Experiment gives BiOF (P4/nmm) a volume of 14.57 Å³/atom (diffraction). DFT (PBEsol) predicts that bismuth oxyfluoride (BiOF) (space group R3̄m, No. 166) has a cell volume per atom of 15.3 Å³/atom.
BEEF-vdW predicts that In2CoNiBi2 (space group R3m) has a cell volume per atom of 22.6 Å³/atom.
r2SCAN meta-GGA predicts that Pd4Ag (space group R-3m) (+1% uniaxial strain along [11-20]) has a cell volume per atom of 15.4 Å³/atom.
SOGGA11 gives Sc₄Co₃ (space group R3̄m, No. 166) a cell volume per atom of 18.2 Å³/atom.
DFT (PBEsol) predicts that Mg₂MoO₅ (space group Cmcm, No. 63) (at 10 GPa) has a cell volume per atom of 11.1 Å³/atom.
PET-OMAD-S (machine-learned potential) predicts that Ni5GaP (space group P4/mmm) has a cell volume per atom of 11.2 Å³/atom.
When C2H12B2N2 (P21/c) at ambient pressure is measured, the volume is 7.55 Å³/atom (100 K, diffraction). rVV10 gives C₂H₁₂B₂N₂ (space group P2₁/c, No. 14) (at 2 GPa) a cell volume per atom of 6.6 Å³/atom.
r2SCAN meta-GGA predicts that HfCo₂Ni₂In₃ (space group P4̄m2, No. 115) has a cell volume per atom of 15.4 Å³/atom.
SCAN gives YAuTe₂ (space group P3̄m1, No. 164) a cell volume per atom of 27.5 Å³/atom.
EAM (force field) predicts that AlMo₅ (space group Cmmm, No. 65) has a cell volume per atom of 16.0 Å³/atom.
PET-OMat-S+D3(BJ) (machine-learned potential) predicts that Al3GaBP5 (space group Cm) (-1% uniaxial strain along [001]) has a cell volume per atom of 18.2 Å³/atom.
r²SCAN+D3(BJ) gives C₅H₅FIN (space group P2₁/m, No. 11) (at 4.5 GPa) a cell volume per atom of 10.5 Å³/atom.
r2SCAN meta-GGA gives GaAlAs₂ (space group R3m, No. 160) a cell volume per atom of 22.8 Å³/atom.
r2SCAN meta-GGA gives Ti₂FeIr₂PdZnGa (space group I2₁2₁2₁, No. 24) (uniaxial strain ε = -2.4% along [100]) a cell volume per atom of 13.8 Å³/atom.
r²SCAN+D3(BJ) gives VClBr₃ (space group Pmn2₁, No. 31) (at 1 GPa) a cell volume per atom of 29.4 Å³/atom.
r²SCAN+D3(BJ) predicts that MgSn3O4 (space group I4mm) has a cell volume per atom of 16.8 Å³/atom.
PET-OMat-S (machine-learned potential) gives UPdBi₂ (space group P4/nmm, No. 129) a cell volume per atom of 25.3 Å³/atom.
EAM (force field) predicts that AgCu₂Al (space group Pm, No. 6) (uniaxial strain ε = +1.2% along [010]) has a cell volume per atom of 14.7 Å³/atom.
EAM (force field) gives Pt₂NiAl₃ (space group P4̄m2, No. 115) (at 16 GPa) a cell volume per atom of 14.7 Å³/atom.
In experiments on Zr2Ni7 (C2/m), the volume is 12.76 Å³/atom (diffraction). DFT (PBEsol) predicts that Zr₂Ni₇ (space group C2/m, No. 12) has a cell volume per atom of 12.5 Å³/atom.
r2SCAN meta-GGA gives ScAuPb₅ (space group P4/mmm, No. 123) a cell volume per atom of 28.2 Å³/atom.
r2SCAN meta-GGA predicts that Cu₄Ge₂TeSSe₄ (space group Cm, No. 8) has a cell volume per atom of 21.8 Å³/atom.
As measured, TaCo2 (Fd-3m) has a volume of 12.59 Å³/atom (diffraction). HSE06 hybrid DFT gives C15 TaCo2 (space group Fd-3m) (remark: doubtful) a cell volume per atom of 13.5 Å³/atom.
MACE-MPA-0 (machine-learned potential) predicts that Ba₃HfGeO₇ (space group I4mm, No. 107) has a cell volume per atom of 15.3 Å³/atom.
r2SCAN meta-GGA gives TaMoCN (space group P3m1, No. 156) (biaxially strained by +0.5% in the (0001) plane) a cell volume per atom of 10.8 Å³/atom.
rVV10 gives C₄F₆ (space group R3̄m, No. 166) (biaxially strained by +3% in the (0001) plane) (remark: doubtful: two programs disagree under rVV10) a cell volume per atom of 14.1 Å³/atom.
r²SCAN+D3(BJ) predicts that NbMo₃Se₇Te (space group P3m1, No. 156) has a cell volume per atom of 21.4 Å³/atom.
PET-MAD-S 1.6 (machine-learned potential) predicts that NbWMn₄ (space group P3̄m1, No. 164) (biaxially strained by +1% in the (0001) plane) has a cell volume per atom of 12.6 Å³/atom.
SevenNet-l3i5 (machine-learned potential) predicts that LiLaTi2O6 (space group R3) has a cell volume per atom of 11.7 Å³/atom.
As measured, TiNi2Ga (Fm-3m) has a volume of 12.71 Å³/atom (diffraction). r2SCAN meta-GGA gives TiNi₂Ga (space group P4/mmm, No. 123) a cell volume per atom of 12.7 Å³/atom.
r2SCAN meta-GGA predicts that V₂Mn₄GeSi (space group P4/mmm, No. 123) (P4/mmm atomic arrangement with 67% mixed pairs) (remark: doubtful) has a cell volume per atom of 11.5 Å³/atom.
Measurements on NbIr (P4/mmm) find a volume of 15.68 Å³/atom (diffraction). r2SCAN meta-GGA predicts that NbIr (space group Pmma, No. 51) has a cell volume per atom of 15.9 Å³/atom.